Simulation summary

Q: What does PBE+U give for monoclinic CoFeCdF6 (C2/c)?
A: The lattice constant a is 5.377 Å, the lattice constant b is 9.473 Å, the lattice constant c is 9.605 Å and the β of the conventional cell is 90.30 °.

Q: What does GGA-PBE give for cubic CdAuLu6 (Pm-3) (at p = 2 GPa)?
A: The lattice constant a is 5.846 Å, the density is 11.30 g/cm³, the mean distance to the nearest neighbour is 2.993 Å, the shortest distance from Lu to its first shell of neighbours is 2.901 Å, the longest distance from Lu to its first shell of neighbours is 3.580 Å and the change in volume is -3.391 %.

Q: What does GGA-PBE give for SnC2Si9 (P3) (-1% biaxial strain in the (0001) plane)?
A: The lattice constant a is 6.265 Å, the lattice constant c is 6.073 Å, the density is 3.182 g/cm³, the mean distance to the nearest neighbour is 2.009 Å, the shortest distance from Si to its first shell of neighbours is 1.896 Å and the longest distance from Si to its first shell of neighbours is 2.381 Å.

Task: estimate the GGA-PBE result for Sr2MgWO6 (I4/m).
Answer: lattice constant a 5.627 Å, lattice constant c 8.052 Å, density 6.245 g/cm³, mean distance to the nearest neighbour 2.092 Å, shortest distance from O to its first shell of neighbours 1.939 Å and longest distance from O to its first shell of neighbours 2.086 Å
As measured, Sr2MgWO6 (I4/m) has a = 5.588 Å (tetragonal perovskite, 298 K).

Q: What does GGA-PBE give for elemental silicon-III (at p = 3 GPa)?
A: The lattice constant a is 6.582 Å, the density is 2.616 g/cm³, the mean distance to the nearest neighbour is 2.339 Å, the shortest distance from Si to its first shell of neighbours is 2.339 Å, the longest distance from Si to its first shell of neighbours is 2.364 Å and the change in volume is -3.559 %.
Experimentally, Si (Si-III (gamma), cubic, Ia-3) has a density of 2.559 g/cm³ (metastable, after pressure release). Experimentally, Si (bc8, Ia-3) at ambient pressure has a = 6.636 Å.

Task: estimate the GGA-PBEsol result for FeCoNi2 (Pmm2) (+1.2% biaxial strain in the (100) plane).
Answer: lattice constant a 3.425 Å, lattice constant b 3.550 Å, lattice constant c 10.53 Å, density 9.034 g/cm³, mean distance to the nearest neighbour 2.445 Å and shortest distance from Ni to its first shell of neighbours 2.446 Å

Task: estimate the GGA-PBE result for MgZnO2 (R-3m) (+0.75% biaxial strain in the (0001) plane).
Answer: lattice constant a 3.065 Å, lattice constant c 14.75 Å, density 5.052 g/cm³, mean distance to the nearest neighbour 2.144 Å, shortest distance from Mg to its first shell of neighbours 2.133 Å and longest distance from Mg to its first shell of neighbours 2.133 Å

Q: What does GGA-PBE give for orthorhombic FeCsS2 (Immm)?
A: The lattice constant a is 5.326 Å, the lattice constant b is 7.220 Å, the lattice constant c is 12.47 Å, the density is 3.502 g/cm³, the mean distance to the nearest neighbour is 2.546 Å and the shortest distance from Fe to its first shell of neighbours is 2.209 Å.
In experiments on it, a = 5.42, b = 7.13, c = 11.92 Å (diffraction, on the paper's own axes) and the density is 3.64 g/cm³ (X-ray density, X-ray diffraction).

Q: What does GGA-PBE give for monoclinic ordered Cd0.5Hg0.5InAlO4 (Pm) ((001)-plane biaxial strain: -0.8%)?
A: The lattice constant a is 5.758 Å, the lattice constant b is 3.325 Å, the lattice constant c is 9.463 Å, the density is 6.782 g/cm³, the mean distance to the nearest neighbour is 2.018 Å and the shortest distance from In to its first shell of neighbours is 2.174 Å.

Q: What does r²SCAN+D3(BJ) give for monoclinic NbAlAs2Cl2 (P2/m) (at p = 2 GPa)?
A: The lattice constant a is 6.018 Å, the lattice constant b is 2.993 Å, the lattice constant c is 6.614 Å, the density is 4.788 g/cm³, the mean distance to the nearest neighbour is 2.518 Å and the shortest distance from Al to its first shell of neighbours is 2.534 Å.

Task: estimate the GGA-PBE result for monoclinic Si2GeO6 (C2) ((010)-plane biaxial strain: +0.8%).
Answer: lattice constant a 8.876 Å, lattice constant b 4.987 Å, lattice constant c 5.617 Å, density 3.003 g/cm³, mean distance to the nearest neighbour 1.645 Å and shortest distance from O to its first shell of neighbours 1.628 Å

Q: What does GGA-PBEsol give for NiAs-type CrAs (P63/mmc)?
A: The lattice constant a is 3.584 Å, the lattice constant c is 5.534 Å, the density is 6.845 g/cm³ and the mean distance to the nearest neighbour is 2.489 Å.
As measured, CrAs (B31 (MnP type), Pnma) has a density of 6.81 g/cm³.